Computed values

wulfenite (PbMoO4) (I41/a), on the r2SCAN structure by HSE06 with spin-orbit coupling → calculated band gap 3.59 eV
Ga3Nd3Ge2O10S3 (P-62c), geometry optimized with r2SCAN by an optimally tuned hybrid (remark: 4f levels left out) → calculated band gap 5.63 eV
cubic CsSnCl3 (Pm-3m) by r2SCAN0 → calculated band gap 1.94 eV; vs experiment: band gap 2.83 eV (cubic perovskite, powder, 300 K, UV-visible diffuse reflectance)
RbScSe2O6 (P6_3mc), geometry optimized with r2SCAN by QSGW → calculated band gap 8.59 eV; vs experiment: optical gap 4.9 eV (298 K, UV-vis diffuse reflectance)
AuTeI (P2_1/c), at the r2SCAN+rVV10 geometry by HSE06 hybrid DFT → calculated band gap 1.39 eV; vs experiment: optical gap 0.9 eV (approximate value, spectral reflectance)
LaOBr (P4/nmm), on the r2SCAN structure by HSE06 with spin-orbit coupling → calculated band gap 5.13 eV; vs experiment: band gap 5.35 eV (powder, diffuse reflectance)
orthorhombic perovskite silver metaniobate (Pbcm), geometry optimized with r2SCAN by DD-r2SCANH with spin-orbit coupling → calculated band gap 3.40 eV; vs experiment: band gap 2.8 eV (polycrystal, UV-vis absorption)
iridarsenite (IrAs2) (P21/c), on the r2SCAN structure by HSE06 with spin-orbit coupling → calculated band gap 1.30 eV; vs experiment: optical gap 1.0 eV (298 K, approximate)